Experimentally, Ag2CdSiS4 (Pmn21) has a band gap of 2.56 eV (powder, diffuse reflectance). At the HSE06 hybrid DFT level, Ag2CdSiS4 (space group Pmn21) shows a calculated smallest direct band-gap energy Eg,dir of 2.20 eV and a calculated Eg (with SOC) of 2.19 eV.

According to HSE06 hybrid DFT, CuNi₂Ge₄O₁₂ (space group P1̄) has a calculated smallest direct band-gap energy Eg,dir of 1.11 eV.

At the HSE06 hybrid DFT level, Na₂GeIr₂S₆ (space group C2/m) shows a calculated smallest direct band-gap energy Eg,dir of 2.60 eV, a calculated Eg (with SOC) of 2.54 eV and a calculated minimum direct band gap with spin-orbit coupling of 2.55 eV.

As measured, Al4C3 (R-3m) has a band gap of 2.3 eV (single crystal, optical absorption). According to HSE06 hybrid DFT, rhombohedral aluminum carbide has a calculated smallest direct band-gap energy Eg,dir of 2.89 eV and a calculated Eg (with SOC) of 2.16 eV.

At the HSE06 hybrid DFT level, SrMgCdCl₆ (space group P3̄1c) shows a calculated smallest direct band-gap energy Eg,dir of 5.86 eV and a calculated Eg (with SOC) of 5.84 eV.

According to HSE06 hybrid DFT, K₃La₂CeS₆ (space group C2/m) has a calculated smallest direct band-gap energy Eg,dir of 3.03 eV.

According to HSE06 hybrid DFT, NaTlWS4 (space group P21/m) has a calculated smallest direct band-gap energy Eg,dir of 2.67 eV, a calculated Eg (with SOC) of 2.60 eV and a calculated minimum direct band gap with spin-orbit coupling of 2.66 eV.

According to HSE06 hybrid DFT, PbWO₃(SeO₃) (space group P1̄) has a calculated smallest direct band-gap energy Eg,dir of 4.03 eV, a calculated Eg (with SOC) of 3.72 eV and a calculated minimum direct band gap with spin-orbit coupling of 3.89 eV.

According to r2SCAN+rVV10, Na₃Y₂TiTe₆ (space group C2/m) has a calculated smallest direct band-gap energy Eg,dir of 0.67 eV and a calculated Eg (with SOC) of 0.57 eV.

At the HSE06 hybrid DFT level, Li₂Ca₃MgSi₂N₆ (space group C2/m) shows a calculated smallest direct band-gap energy Eg,dir of 3.92 eV and a calculated Eg (with SOC) of 3.92 eV.

At the HSE06 hybrid DFT level, C5A3 (pentacalcium trialuminate) shows a calculated smallest direct band-gap energy Eg,dir of 6.00 eV and a calculated Eg (with SOC) of 5.99 eV.

At the HSE06 hybrid DFT level, CuZnGe2O6 (space group C2/c) shows a calculated smallest direct band-gap energy Eg,dir of 3.75 eV.

According to HSE06 hybrid DFT, Ca₂LuWO₆ (space group C2/m) has a calculated smallest direct band-gap energy Eg,dir of 1.55 eV.

At the HSE06 hybrid DFT level, AgNb₃O₈ (space group Cm) shows a calculated smallest direct band-gap energy Eg,dir of 3.47 eV and a calculated Eg (with SOC) of 3.14 eV.

At the HSE06 hybrid DFT level, NaGaTeO₅ (space group C2/c) shows a calculated smallest direct band-gap energy Eg,dir of 3.70 eV, a calculated Eg (with SOC) of 3.71 eV and a calculated minimum direct band gap with spin-orbit coupling of 3.71 eV.

According to HSE06 hybrid DFT, C9H21O4P (space group P63) has a calculated smallest direct band-gap energy Eg,dir of 7.32 eV and a calculated Eg (with SOC) of 7.17 eV.